First-principles data

r²SCAN predicts that Rh4PtAl5 [P4/mmm] has a density of states N(E) averaged over approximately E_F ± 0.2 eV of 0.259 states/eV per atom. PET-OMat-S (machine-learned potential) predicts that SnMnSb2O8(0 1 0) [Cmmm] (film thickness 6.8 Å) (remark: not the ground state) has an E_surf of 0.42 J m⁻². r²SCAN gives Co4Fe(0001) [R-3m] (film thickness 12.0 Å) a density of states N(E) averaged over approximately E_F ± 0.2 eV of 0.733 states/eV per atom, a spin polarisation near the Fermi level of -56.84 % and a highest spin magnetic moment among all atomic sites of 2.872 Bohr magnetons. r2SCAN+SOC gives BiCa2S(11-20) [R-3m] (film thickness 8.0 Å) a work function φ of 3.40 eV. HSE06 gives a Si-on-Al substitution in Al2Pt9Mg [P4/mmm] (1 in every 8 substituted) a density of states N(E) averaged over approximately E_F ± 0.4 eV of 0.493 states/eV per atom. AM05 gives the neutral Mg vacancy (site 2 of 4) in GaZnMg6 [Amm2] (32-atom cell, μ_i = μ_i(pure element)) (remark: doubtful: it includes the strain energy of another functional's geometry) a ΔE_f of 0.61 eV. r²SCAN gives Zn substituting for Mn in Mn [Fm-3m] (1 in 27) a substitutional energy of 0.31 eV. HSE06 predicts that the (001) surface of Mg2CuAs2O8 [P-1] (12.4 Å film) has a conduction band minimum below the vacuum level of 4.74 eV. PBEsol gives a N-on-C substitution (site 3 of 8) in Ti3Si5C8 [Pm] (1 in every 16 substituted) a calculated max. energy gap near E_F of 1.155 eV and a calculated gap between the highest occupied and lowest unoccupied levels of 0.000 eV. SOGGA11 gives InAlW2O8 [P-3m1] a V/N of 20.1 Å³ per atom. MACE-MPA-0 (machine-learned potential) gives LaMg3Ca2 [P4/mmm] (remark: without LO-TO splitting) a highest-frequency Γ mode without LO–TO splitting of 198 cm^-1. LAK predicts that HfSiS [P4/nmm] has a calculated bandgap of 0.00 eV. As measured, it has a band gap of 0 eV (PbFCl-type tetragonal, metallic, no gap). PBEsol predicts that the (11-20) surface of CaZnPH [P63mc] (9.9 Å film) has a conduction band minimum below the vacuum level of 3.02 eV. r²SCAN gives the (001) surface of AgZn4 [Immm] (13.6 Å film) a work function φ of 4.12 eV. TPSS predicts that MnCrGa [Fmm2] has a density of states N(E) averaged over approximately E_F ± 0.4 eV of 0.723 states/eV per atom. r²SCAN predicts that the neutral Ir vacancy in IrLiNa2Cl6 [R3] (40-atom host supercell) has a M_tot per cell of 3 Bohr magnetons and a highest spin magnetic moment among all atomic sites of 0.477 Bohr magnetons. PBEsol+DMFT predicts that Ti3HfC2 [P-3m1] has a largest long-lived d-shell local moment in the paramagnetic state of 0.111 Bohr magnetons and a largest equal-time local magnetic moment of any d shell of 1.552 Bohr magnetons. r2SCAN+rVV10 predicts that a Nb-on-Se substitution in Na2H4NiSe2O10 [P-1] (1 in every 4 substituted) has a M_tot per cell of 3 Bohr magnetons and a highest spin magnetic moment among all atomic sites of 1.705 Bohr magnetons. LDA gives an atomically thin sheet of TiSe2 [R-3m] (1L) (remark: doubtful: it includes the strain energy of another functional's geometry) a formation energy of -1.07 eV atom⁻¹. HSE06 gives Pd5Zr3(1 1 0) [P4/mmm] (film thickness 9.7 Å) a calculated bandgap of 0.00 eV. HSE06 predicts that FeCN2 [P63/mmc] (remark: not the ground state; doubtful: the run may have ended in a false, metastable or unconverged electronic or spin state) has a calculated bandgap of 0.00 eV. HSE06 predicts that a Ca-on-Y substitution in YLaMg4 [F-43m] (1 in every 8 substituted) has a density of states N(E) averaged over approximately E_F ± 0.4 eV of 0.777 states/eV per atom. PBEsol predicts that a Hg-on-Ag substitution in Ag3Fr3Sb2 [R-3m] (1 in every 12 substituted) (remark: doubtful) has a substitutional energy of 0.29 eV. HISS+SOC predicts that the (11-20) surface of BaAg2Al [R-3m] (11.4 Å film) has a calculated bandgap of 0.00 eV. r²SCAN gives Cu4InGaAl2S8 [Amm2] a calculated bandgap of 1.08 eV. HLE16 gives VB2F8 [C2/m] a highest spin magnetic moment among all atomic sites of 2.886 Bohr magnetons. r²SCAN gives Zn3TeSe2 [I212121] a formation energy of -0.56 eV atom⁻¹. AK13 gives Ca4K2RbCsSb4 [I4mm] a mean clamped-ion dielectric constant of 4.726, a zero-frequency electronic refractive index (directional average) of 2.174 and a refractive index difference n_e − n_o of -0.185. HSE06 predicts that a Ta-on-Zr substitution in Zr2N2Te [P-3m1] (1 in every 12 substituted) has a density of states N(E) averaged over approximately E_F ± 0.4 eV of 0.100 states/eV per atom. HISS predicts that Al2Ru5Ta2Ti(1 0 1) [P4/mmm] (film thickness 12.1 Å) (remark: doubtful: it includes the strain energy of another functional's geometry) has an E_surf of 3.44 J m⁻². PBEsol gives MgRbSbBr6(11-20) [P312] (film thickness 10.6 Å) an E_surf of 0.16 J m⁻². r²SCAN predicts that Al2ZnBa2(0 1 0) [Immm] (film thickness 13.7 Å) (remark: doubtful: it includes the strain energy of another functional's geometry) has an E_surf of 0.72 J m⁻².